SnSi2O6 (C2/c)
functional: r²SCAN
mean atomic volume: 12 Å³ per atom

Mg3 O12 V4 Y1 (R3), no spin
functional: r²SCAN
mean atomic volume: 10 Å³ per atom

NdB6 (neodymium hexaboride) (Pm-3m)
functional: r²SCAN
mean atomic volume: 10 Å³ per atom
experiment: volume = 10.05 Å³/atom (diffraction)

CrNb3S6 (P6322)
functional: r²SCAN
mean atomic volume: 18 Å³ per atom

Li8 Ni1 O24 Ta7 (P1)
functional: r²SCAN
mean atomic volume: 10 Å³ per atom

Ru3 Sc5 (P63/mcm)
functional: GGA-PBEsol
mean atomic volume: 18 Å³ per atom

Cu2 Mg1 S1 Si1 Te3 (Cm)
functional: HSE
mean atomic volume: 25 Å³ per atom

Co1 Mn3 Si4 (R3)
functional: r²SCAN
mean atomic volume: 12 Å³ per atom